Computed values

Sr₈RuIr₃ [Pm3̄m], under uniaxial strain of -1% in the [111] direction
functional: HISS
density of states within about 0.4 eV of the Fermi level: 0.592 states/eV per atom
energy relative to the unstrained cell: 0.156 meV/atom
uniaxial stress, positive in tension: -0.169 GPa

BaSc₂As₂ [I4/mmm]
functional: DFT (PBEsol)
resistivity at 300 K: 55.2 μΩ cm

KAgCl2 [R-3m], on the lattice of KAuCl2
functional: DFT (PBEsol)
computed smallest direct gap: 4.112 eV

chalcopyrite ZnSiP₂ [I4̄2d]
functional: r2SCAN meta-GGA
lattice constant a: 5.377 Å
lattice constant c: 10.47 Å
density: 3.411 g/cm³
mean distance to the nearest neighbour: 2.283 Å
shortest distance from Zn to its first shell of neighbours: 2.362 Å
longest distance from Zn to its first shell of neighbours: 2.362 Å
lab value: a = 5.4, c = 10.44 Å, density 3.39 g/cm³ (X-ray)

SrMgTe2 [R-3m]
functional: GLLB-SC
hole mass (harmonic mean over directions): 0.384 m_e

CaCuTeF [P4/nmm], -0.75% biaxial strain in the (001) plane
functional: SevenNet-0 (machine-learned potential)
volume: 19.1 Å³/atom

BaGaSi [P-6m2]
functional: PET-OMat-S (machine-learned potential)
volume: 27.3 Å³/atom

Pd₂Ni [I4/mmm], under uniaxial strain of +2% in the [001] direction
functional: HSE06 hybrid DFT
magnetic moment: 0.60 μB/atom

Ag2HgSiS3Te [Cm]
functional: mBEEF
volume: 25.0 Å³/atom

Ca₄P₂ClI [R3̄m]
functional: r2SCAN+D3(BJ)-ATM
remark: without LO-TO splitting
highest zone-center phonon: 323 cm-1

In₂Al₂As₃Sb [R3m]
functional: SG4
bulk modulus: 57 GPa

B₅P₂AsSb₂ [C2]
functional: PET-OMat-S (machine-learned potential)
volume: 14.5 Å³/atom

Ni₅SbTe₂ [I4/mmm], 8 GPa
functional: rVV10
lowest optical phonon at the zone centre (negative if imaginary): 77.86 cm⁻¹

MgZr₂Au₃ [P4/mmm]
functional: r2SCAN meta-GGA
volume: 18.8 Å³/atom

elpasolite K₂LiAlH₆, 1.5 GPa
functional: r2SCAN meta-GGA
lattice constant a: 7.666 Å
density: 1.742 g/cm³
mean distance to the nearest neighbour: 1.985 Å
shortest distance from K to its first shell of neighbours: 2.715 Å
longest distance from K to its first shell of neighbours: 2.715 Å
change in volume: -4.180 %
lab value: K2LiAlH6 (R-3m) at ambient pressure: density 1.571 g/cm³

VTiCN [I4₁md]
functional: rSCAN
computed band gap: 0.00 eV

MgScIrSn [F4̄3m]
functional: r2SCAN meta-GGA
remark: without LO-TO splitting
highest zone-center phonon: 303 cm-1

LaLuSe3 [Pnma]
functional: DFT (PBEsol)
transverse speed of sound in a polycrystal: 1.996 km/s
elastic Debye temperature: 223.1 K

Cr₃W₅ [Im3̄m]
functional: r2SCAN meta-GGA
density of states within about 0.2 eV of the Fermi level: 0.484 states/eV per atom

AgNi2VS4 [P-42m], +2.4% uniaxial strain along [110], other dimensions held
functional: optB86b-vdW
magnetic moment: 0.21 μB/atom

Ca₂Mn₂Ge₂C [C2/m]
functional: r2SCAN meta-GGA
remark: doubtful: the run may have ended in a false, metastable or unconverged electronic or spin state
formation energy: -0.39 eV/atom

Nb₅WC₃ [P3m1]
functional: DFT (PBEsol)
remark: doubtful
density of states within about 0.2 eV of the Fermi level: 0.407 states/eV per atom

MnFeB2 [Imm2]
functional: r2SCAN meta-GGA
formation energy: -0.03 eV/atom

Mo₂CuGa [Pmmm], lattice fixed to that of V₂CuGa
functional: HSE06 hybrid DFT
remark: without LO-TO splitting
highest zone-center phonon: 322 cm-1

Co₂Pt₂Al [C2/m]
functional: DFT (PBEsol)
lowest optical phonon at the zone centre (negative if imaginary): 116.4 cm⁻¹

NbIr [P4/mmm], under biaxial strain of -0.8% in the (110) plane
functional: DFT (PBEsol)
density of states within about 0.2 eV of the Fermi level: 0.784 states/eV per atom
mean Fermi velocity: 6.291 10⁵ m/s
energy relative to the unstrained cell: 2.138 meV/atom
mean in-plane stress, positive in tension: -2.640 GPa

Pt3Ni2In [P4/mmm]
functional: vdW-DF-C09
density of states within about 0.2 eV of the Fermi level: 1.197 states/eV per atom
spin polarisation near the Fermi level: -28.60 %
largest spin moment on one atom: 0.460 μB

Ra₂LaSbO₆ [R3̄]
functional: HSE06 hybrid DFT
computed smallest direct gap: 5.616 eV

Li₄CaN₂ [I4₁/amd]
functional: DFT (PBEsol)
hole mass (harmonic mean over directions): 3.291 m_e
shear modulus (Hill average): 35.93 GPa
Young's modulus (Hill average): 90.34 GPa
elastic constant C11: 147.2 GPa
elastic constant C12: 14.10 GPa

LiBGeO₄ [I4̄]
functional: HSE06 hybrid DFT
density: 3.655 g/cm³
mean distance to the nearest neighbour: 1.586 Å
lattice constant a: 4.499 Å
lattice constant c: 6.931 Å
mean distance from the Ge site to its 4 nearest neighbours: 1.752 Å
lab value: a = 4.508 Å (powder XRD)

AlGeO₃ [P3̄1m], 5 GPa
functional: DD-r2SCANH
computed smallest direct gap: 6.893 eV

HgN₂ [C2/m]
functional: DFT (PBEsol)
electron effective mass: 0.15 m_e